Calculated properties

YLiBr$_{4}$ in P2/m (under uniaxial strain of +2% in the [010] direction, other dimensions fixed) was studied in HSE06+D3, where its theoretical lowest direct bandgap equals 4.382 eV, its ΔE vs. the undeformed cell equals 1.507 meV atom⁻¹ and its uniaxial stress (+ tensile, − compressive) equals 0.823 GPa.
Ca$_{2}$Sr$_{2}$SiGe in Imma (+3% isotropic strain within the (001) plane) was studied in r2SCAN, where its theoretical lowest direct bandgap equals 0.949 eV.
Within GW (G0W0 from PBEsol), cubic BaTiO3 in Pm-3m (at 4 GPa) is found to have a theoretical lowest direct bandgap of 3.308 eV. When BaTiO3 (Pm-3m) at ambient pressure is measured, the band gap is 3.41 eV (thermal gap from high-temperature equilibrium conductivity (above 600 C), conductivity minimum vs PO2).
HgZn7S6Se2 in P3m1 was studied in SOGGA11-X, where its theoretical lowest direct bandgap equals 3.929 eV and its median of the optical transition energies equals 9.068 eV.
Zn$_{4}$Hg$_{4}$S$_{7}$Se in P3m1 was studied in HSE06, where its theoretical lowest direct bandgap equals 1.068 eV.
Al7N2P2As3 in Cm (on the lattice of Ga7N2P2As3) was studied in RS-DDH, where its theoretical lowest direct bandgap equals 1.677 eV.
Within HSE06, La2Sn2O7 in Fd-3m (+0.75% shear strain between [001] and [110]) is found to have a theoretical lowest direct bandgap of 4.483 eV, a ΔE vs. the undeformed cell of 0.205 meV atom⁻¹ and a stress in shear of 0.671 GPa. Experimentally, unstrained La2Sn2O7 (cubic, Fd-3m) has an optical gap of 3.93 eV (hydrothermal powder, 13 nm crystallites, from absorption edge, UV-vis diffuse reflectance).
KAgCdS2 in P2/c was studied in r2SCANh, where its theoretical lowest direct bandgap equals 3.392 eV. As measured, KAgCdS2 (alloy, P-3m1) has a band gap of 1.92 eV (diffuse reflectance).
Within HSE06, ZnHg$_{2}$CdTe$_{4}$ in I$\bar{4}$ ((001)-plane biaxial strain: +1.6%, cell clamped out of plane) is found to have a theoretical lowest direct bandgap of 0.676 eV, a ΔE vs. the undeformed cell of 4.377 meV atom⁻¹ and a mean in-plane stress (negative in compression) of 1.347 GPa.
NaCsBr$_{2}$ in P4/nmm (-1.5% isotropic strain within the (001) plane) was studied in HSE06, where its theoretical lowest direct bandgap equals 5.206 eV, its ΔE vs. the undeformed cell equals 2.036 meV atom⁻¹ and its mean in-plane stress (negative in compression) equals -0.496 GPa.
CdRb$_{2}$GeSe$_{4}$ in I$\bar{4}$ ([100]–[001] shear strain: +4.5%) was studied in PBEsol, where its theoretical lowest direct bandgap equals 1.454 eV.
ZnMgSSe in Pm ((001)-plane biaxial strain: +1.6%, cell clamped out of plane) was studied in HSE06, where its theoretical lowest direct bandgap equals 3.061 eV.